Calculations on hexagonal cesium cadmium antimonide (Cs₄CdSb₂) (No. 194) with PBE yield a formation energy of -0.42 eV per atom.
With r2SCAN, we obtain for tetragonal strontium manganese tantalum oxide (Sr₂MnTaO₆) (No. 87) a formation energy of -3.04 eV per atom.
With r2SCAN, we obtain for tetragonal Li-Tb-Cd compound Li₆TbCd (No. 129) (remark: 4f moments left out; the magnetic order is undecided) a magnetic moment of 0.07 μB per atom.
Calculations on tetragonal Sc-Al compound Sc₂Al (No. 139) with r2SCAN yield a volume of 21.3 Å³ per atom.
Calculations on hexagonal cesium iron oxide (CsFe₂O₄) (No. 190) with r2SCAN yield a density of 4.03 g/cm³, an energy above competing phases of 42 meV/atom and a cohesive energy of 4.67 eV/atom.
With r2SCAN, we obtain for tetragonal B₄CS₄ (No. 82) a formation energy of -0.35 eV per atom.
Calculations on monoclinic manganese molybdenum oxide (Mn₂MoO₄) (No. 15) with r2SCAN+U+rVV10 yield a lead of the best altermagnetic order over the best other of 24.3 meV per magnetic atom, a mean altermagnetic splitting of 0.049 eV and a largest altermagnetic splitting of 0.33 eV.
Calculations on Nb2Pd3Be12Ga2 (R-3m) with r2SCAN yield a formation energy of -0.24 eV per atom.
With PBEsol, we obtain for rhombohedral barium holmium oxide (Ba₃Ho₄O₉) (No. 146) a formation energy of -3.29 eV per atom.
Calculations on BaGaGeH (P3m1) with PBE yield a volume of 21.7 Å³ per atom.
With r2SCAN+U, we obtain for monoclinic lithium cobalt chromium oxide (LiCoCrO₃) (No. 12) a magnetic moment of 1.00 μB per atom.
With r2SCAN, we obtain for rhombohedral iron vanadium fluoride (FeVF₆) (No. 148) a density of 3.65 g/cm³, an energy above competing phases of -5 meV/atom and a cohesive energy of 4.78 eV/atom.
Calculations on monoclinic sodium cobalt iron oxide (Na₃Co₂Fe₂O₈) (No. 10) with r2SCAN+U yield a density of 4.49 g/cm³.
With DD-r2SCANH with spin-orbit coupling, we obtain for monoclinic rubidium cyanate (No. 8) a calculated band gap of 8.43 eV.
Calculations on NbReSi (P-62m) with r2SCAN yield a bulk modulus of 262 GPa.
Calculations on tetragonal sodium thallium sulfide (NaTlS₂) (No. 140) with HSE06 yield a calculated least direct gap of 2.16 eV.
With r2SCAN+rVV10, we obtain for orthorhombic barium lutetium sulfide (BaLu₂S₄) (No. 63) a calculated least direct gap of 1.82 eV.
Calculations on rhombohedral magnesium tellurite (No. 148) with DD-r2SCANH with spin-orbit coupling yield an excess of the least direct gap over the band gap by DD-r2SCANH of 0.37 eV.
Calculations on tetragonal gadolinium rhodium palladium phosphide (Gd₂Rh₂Pd₂P₃) (No. 119) with r2SCAN yield a volume of 17.3 Å³ per atom.
With PBE, we obtain for TiCrGe (P-62m) a density of 6.53 g/cm³, an energy above competing phases of 55 meV/atom, a cohesive energy of 4.77 eV/atom and a states at Fermi level of 0.73 per eV per atom.
With r2SCAN, we obtain for hexagonal Cl₂Cu₅Fe₃S₆ (No. 186) a largest atomic moment of 3.35 μB, a magnetisation of 0.00 T and a lead of parallel spins over the best other order of -407 meV per magnetic atom.
Calculations on orthorhombic AsNV₃ (No. 63) with r2SCAN+rVV10 yield a largest atomic moment of 0.86 μB, a magnetisation of 0.00 T, a size of the spin polarisation at Fermi level of 0.0 % and a lead of parallel spins over the best other order of -6 meV per magnetic atom.
Calculations on Na2Se2 (P63/mmc) with r2SCAN+rVV10 yield a formation energy of -0.99 eV per atom. Experiment gives Na2Se2 (P63/mmc) a formation enthalpy of -193.9 kJ/mol for NaSe (reaction calorimetry in liquid ammonia).
Calculations on rhombohedral rubidium manganese zinc arsenide (RbMn₂Zn₂As₃) (No. 166) with r2SCAN+rVV10 yield a density of 5.15 g/cm³, an energy above competing phases of 6 meV/atom and a cohesive energy of 3.01 eV/atom.